{"compound": "Mg2B2O5", "space_group": "P-1", "method": "DFT (PBE)", "lattice parameter along the a axis [Å]": 3.155, "unit-cell parameter b [Å]": 6.213, "unit cell dimension c [Å]": 9.300, "volumetric mass density [g/cm³]": 2.831, "⟨dNN⟩ [Å]": 1.515, "lab value": "a = 6.187, b = 9.219, c = 3.119 Å (X-ray diffraction, on the paper's own axes), density = 2.92 g/cm³ (triclinic)"}
{"compound": "ZrSnSe4", "space_group": "Imma", "method": "MACE-MPA-0 (machine-learned potential)", "average volume per atom [Å3/atom]": 28.2}
{"compound": "hexagonal ordered W₀.₇₅Mo₀.₂₅S₂", "space_group": "P6̄m2", "method": "rev-vdW-DF2", "E_f [eV atom⁻¹]": -0.99}
{"compound": "cubic Co₂FeIn", "space_group": "Fm3̄m", "system": "on the lattice of Co2FeAl", "method": "DFT-LDA", "total magnetic moment per atom [μB per atom]": 1.25}
{"compound": "α-Hg2MoO4", "space_group": "C2/c", "method": "r²SCAN+rVV10", "average volume per atom [Å3/atom]": 16.1}
{"compound": "hexagonal ordered GaTe₀.₅Se₀.₅", "space_group": "P6̄m2", "system": "P-6m2 order with 5% unlike pairs", "method": "PBE+D3(BJ)", "E_f [eV atom⁻¹]": -0.41}
{"compound": "layered hexagonal AlN", "method": "HSE06@PBE", "calculated minimum direct band gap [eV]": 4.517, "lab value": "AlN (F-43m): smallest direct gap = 5.93 eV (film, spectroscopic ellipsometry)"}
{"compound": "VNbC2", "space_group": "P4/mmm", "method": "r2SCAN meta-GGA", "density of states N(E) averaged over approximately EF ± 0.2 eV [states/eV per atom]": 0.505, "mean Fermi velocity ⟨vF⟩ [10⁵ m/s]": 5.197}
{"compound": "scheelite SrWO₄", "system": "at 10 GPa", "method": "GW (G0W0 from PBEsol)", "calculated minimum direct band gap [eV]": 6.591}
{"compound": "trigonal PbMgS₂", "space_group": "P3m1", "method": "rev-vdW-DF2", "average volume per atom [Å3/atom]": 28.2}
{"compound": "orthorhombic HfZrTi₂O₈", "space_group": "C222", "system": "+2.4% uniaxial strain along [001]", "method": "DFT (PBEsol)", "longest Zr bond length in the first coordination shell [Å]": 2.153, "average strain perpendicular to the loading direction [%]": -0.989}
{"compound": "monoclinic TiSi₃O₈", "space_group": "C2/m", "system": "on the lattice of GeSi3O8", "method": "DFT-LDA", "calculated minimum direct band gap [eV]": 1.683}
{"compound": "fcc Re", "method": "PET-MAD-S 1.6 (machine-learned potential)", "bulk modulus B [GPa]": 296, "lab value": "Re (P63/mmc): bulk modulus = 372 GPa (300 K)"}
{"compound": "orthorhombic Pb₂HfTiS₆", "space_group": "Pmm2", "method": "PBE+U", "remark": "doubtful", "hole effective mass (harmonic mean over directions) [mₑ]": 0.579}
{"compound": "monoclinic SnSi₅C₆", "space_group": "C2", "method": "GFN1-xTB (tight binding)", "remark": "doubtful", "electron effective mass [mₑ]": 0.43}
{"compound": "trigonal ordered Sc₀.₅In₀.₅N", "space_group": "P3m1", "system": "on the lattice of ScGaN2", "method": "HSE06 hybrid DFT", "calculated minimum direct band gap [eV]": 2.993}